Calculations on Fe2GaO4 in Imma (+1% biaxial strain in the (100) plane) with DFT (PBEsol) yield a lattice constant a of 5.660 Å, a lattice constant b of 6.027 Å, a lattice constant c of 8.508 Å, a density of 5.617 g/cm³, a mean distance to the nearest neighbour of 1.946 Å and a shortest distance from O to its first shell of neighbours of 1.889 Å.

With DFT (PBEsol), we obtain for Ni (spins ferromagnetic) a lattice constant a of 3.466 Å, a density of 9.361 g/cm³ and a mean distance to the nearest neighbour of 2.451 Å. Experimentally, Ni (Fm-3m) has a = 3.52 Å and a density of 8.9 g/cm³ (fibre).

With DFT (PBEsol), we obtain for CaMg2Sb2 in P-3m1, #164 a lattice constant a of 4.642 Å, a lattice constant c of 7.463 Å, a density of 3.960 g/cm³, a mean distance to the nearest neighbour of 2.920 Å, a shortest distance from Mg to its first shell of neighbours of 2.843 Å and a longest distance from Mg to its first shell of neighbours of 2.913 Å. Measurements on CaMg2Sb2 (P-3m1) find a = 4.66, c = 7.58 Å (CaAl2Si2 type, trigonal, literature diffraction) and a density of 3.95 g/cm³ (Al2CaSi2 type, direct density measurement).

With PBE+D3(BJ), we obtain for ordered W0.75Mo0.25S2 in P-6m2, #187 (+3% biaxial strain in the (0001) plane) a lattice constant a of 3.246 Å, a lattice constant c of 23.99 Å, a density of 6.856 g/cm³, a mean distance to the nearest neighbour of 2.426 Å, a shortest distance from Mo to its first shell of neighbours of 2.422 Å and a longest distance from Mo to its first shell of neighbours of 2.422 Å.

Calculations on GaAlAsP in Cm, #8 with DFT (r2SCAN) yield a lattice constant a of 6.821 Å, a lattice constant b of 11.81 Å, a lattice constant c of 6.819 Å, a density of 3.897 g/cm³, a mean distance to the nearest neighbour of 2.389 Å and a β of the conventional cell of 109.5 °.

Calculations on NiH in Fm-3m with DFT (PBE) yield a lattice constant a of 3.723 Å, a density of 7.686 g/cm³ and a mean distance to the nearest neighbour of 1.861 Å. Experimentally, it has a = 3.74 Å (NaCl type).

With DFT (PBE), we obtain for Hf2ZrNbN4 in P2/m (-2.4% biaxial strain in the (001) plane) a lattice constant a of 5.397 Å, a lattice constant b of 3.115 Å, a lattice constant c of 5.657 Å, a density of 11.00 g/cm³, a mean distance to the nearest neighbour of 2.225 Å and a shortest distance from Hf to its first shell of neighbours of 2.207 Å.

With DFT (r2SCAN), we obtain for TaN in P63mc, #186 a lattice constant a of 3.138 Å, a lattice constant c of 6.096 Å, a density of 12.45 g/cm³ and a mean distance to the nearest neighbour of 1.967 Å. When TaN (phase not stated) is measured, the density is 14.1 g/cm³ (X-ray density).